TiAs in P4/nmm; MS1; calculated band gap: 0.0 eV [observed: TiAs (P63/mmc): band gap = 0 eV (metallic, no gap)]
Ba2CoSn in R3m; HSE06 hybrid DFT; calculated band gap: 0.0 eV
SnClI in C2/m; B1WC; calculated band gap: 3.0 eV
TiSiC2 in P-4m2, external pressure of 4.5 GPa; HSE06 hybrid DFT; calculated band gap: 1.5 eV
CdGeP2 in I-42d, with the lattice vectors of CdGeAs2; HSE06 hybrid DFT; calculated band gap: 0.9 eV [observed: unstrained CdGeP2 (chalcopyrite, I-42d): band gap = 1.8 eV (298 K)]
Be4SO3 in Amm2, biaxially strained by +1% in the (001) plane; HSE06 hybrid DFT; calculated band gap: 4.3 eV
ordered In1.5Al0.5O3 in P-6m2, +1.6% [11-20] uniaxial strain, lateral dimensions fixed; DD-r2SCANH; calculated band gap: 3.5 eV
Ag2GeS3 in Cc, biaxially strained by +0.5% in the (010) plane; HSE06 hybrid DFT; calculated band gap: 1.5 eV [observed: unstrained Ag2GeS3 (Cmc21): band gap = 1.98 eV (optical absorption edge)]
AtI3 in Cmc21; DD-r2SCANH; calculated band gap: 0.8 eV
ordered CaCd0.5Zn0.5Se2 in Amm2; WC; calculated band gap: 1.4 eV
SrPbP in P4/nmm, at 3 GPa; HSE06 hybrid DFT; calculated band gap: 0.0 eV
ordered BeSn0.5Ge0.5As2 in I-4, biaxially strained by +1% in the (001) plane; r2SCAN meta-GGA; calculated band gap: 1.0 eV
ordered Sc0.5Ga0.5N in P2/m, +2.4% biaxial strain parallel to (100), zero out-of-plane strain; RS-DDH; calculated band gap: 2.2 eV
Ba6Sr2CaZn3 in Cmm2; HSE06 hybrid DFT; calculated band gap: 0.0 eV
MoBr6 in R-3, external pressure of 4 GPa; sX-LDA (remark: doubtful: the gap is so narrow that the bands may be crossed or inverted); calculated band gap: 0.1 eV
Sn3S5Se in P3m1, with the lattice vectors of V3S5Se; HISS; calculated band gap: 0.0 eV